Calculated properties

YB4 (P4/mbm) / r2SCAN meta-GGA / average volume per atom 10.1 Å³ per atom; vs experiment: volume = 10.16 Å³/atom (diffraction)
Cd1 Mg1 O6 Zn4 (#8) / r2SCAN meta-GGA / minimum first-shell distance around Cd 2.152 Å / distance from Cd to its farthest first-shell neighbor 2.186 Å
ordered Al₀.₅Ga₀.₅P (#156), under biaxial strain of +2% in the (0001) plane / PBE+D4 / effective mass of electrons 0.14 m_0
Cu2O (Pn-3m), -0.75% biaxial strain in the (001) plane / PET-OMat-S (machine-learned potential) / average volume per atom 13.1 Å³ per atom; vs experiment: unstrained Cu2O (Pn-3m): volume = 12.96 Å³/atom (diffraction)
Fe2 Pd1 Pt1 (#123) / EAM (force field) (remark: without LO-TO splitting) / highest-frequency Γ mode without LO–TO splitting 248 cm^-1
rock-salt ScN (#225), under biaxial strain of -1% in the (001) plane / DFT (PBEsol) / frequency of the lowest Γ-point optical mode (negative values denote imaginary frequencies) 285.9 cm^-1
Nb3 P1 (#121) / PET-OMat-S (machine-learned potential) (remark: without LO-TO splitting) / highest-frequency Γ mode without LO–TO splitting 381 cm^-1
ordered In₀.₅Ga₀.₂₅Al₀.₂₅N (#156) / DFT (PBE) / orientationally averaged effective hole mass (harmonic average) 0.299 m_0
Bi3 S2 Sb3 Se4 (#156), 4.5 GPa / r2SCAN+D3(BJ) / volume change -8.886 %
Al1 B3 Ga2 N6 (#174) / PBE+D3(BJ) / length of lattice vector a 4.916 Å / c-axis lattice parameter 6.801 Å / ρ 3.301 g/cm^3 / mean nearest-neighbour (NN) spacing 1.559 Å
P2 S6 Zr1 (#43) / DFT (PBEsol) / orientationally averaged effective hole mass (harmonic average) 1.506 m_0
Co1 Ni3 Si2 (#11), under biaxial strain of +1.2% in the (001) plane / DFT (PBEsol) / length of lattice vector a 5.007 Å / lattice parameter b 3.695 Å / c-axis lattice parameter 6.929 Å / ρ 7.543 g/cm^3 / mean nearest-neighbour (NN) spacing 2.288 Å / minimum first-shell distance around Si 2.260 Å
N3 W4 (#139), in the Nb₄N₃ lattice / DFT (PBE) / electronic DOS in a window of about ±0.2 eV centered on the Fermi energy 0.850 states/eV per atom
Ge2 Se3 Sn1 (#8) / DFT (PBE) / E_form -0.29 eV atom⁻¹
Au1 Cu6 (#166) / GFN1-xTB (tight binding) (remark: without LO-TO splitting) / highest-frequency Γ mode without LO–TO splitting 156 cm^-1
Heusler LiAg₂In (#225), +2% axial strain in the [111] direction / r2SCAN meta-GGA / calculated band-gap energy 0.00 eV